In the lab, SrGa2B2O7 (Cmcm) shows a volume of 11.67 Å³/atom (diffraction). r2SCAN+rVV10 predicts that SrGa2B2O7 in Cmcm, No. 63 has a volume of 11 Å^3/atom.
r2SCAN predicts that Sc6Ni5Ru in Cmmm, No. 65 has a volume of 16 Å^3/atom.
r2SCAN gives Pt15HgSi24 in P3m1 a volume of 16 Å^3/atom.
In experiments on Ca3Al2O6 (Pm-3m), the volume is 13.43 Å³/atom (diffraction). r2SCAN gives Ca3Al2O6 in R-3, No. 148 a volume of 14 Å^3/atom.
HSE06 predicts that Bi4Cu4W7O29(SeO3) in P1, No. 1 has a volume of 14 Å^3/atom.
r2SCAN+rVV10 gives KBa2Pt in P-3m1, No. 164 a volume of 51 Å^3/atom.
r2SCAN predicts that FeAlSi in I4mm, No. 107 has a volume of 12 Å^3/atom.
r2SCAN predicts that half-Heusler HfRhBi has a volume of 22 Å^3/atom.
r2SCAN+rVV10 gives Cd2AuGaSe2S2 in Cm, No. 8 a volume of 24 Å^3/atom.
r2SCAN+U+rVV10 predicts that Sr2MoO4 in Cmce has a volume of 14 Å^3/atom.
r2SCAN gives Mo2BC in Cmcm, No. 63 a volume of 10 Å^3/atom.
r2SCAN gives LiRu3Al4 in Im-3m, No. 229 a volume of 13 Å^3/atom.
r2SCAN gives Hf7Te in Fm-3m, No. 225 a volume of 22 Å^3/atom.
r2SCAN+rVV10 gives LaNd2Ir in Pnma a volume of 30 Å^3/atom.
r2SCAN predicts that ZrNi15Sb4 in P4/mmm, No. 123 has a volume of 13 Å^3/atom.
r2SCAN gives HfFeSi2 in Immm a volume of 14 Å^3/atom.